Benchmark for Th(NO3)2(OH)2·2H2O (C2/c)

Volume. Measurements give 9.71 Å³/atom (110 K, diffraction). Calculations give 10.08 Å³/atom with hybrid DFT (HSE06) and 9.38 Å³/atom with r2SCAN+rVV10.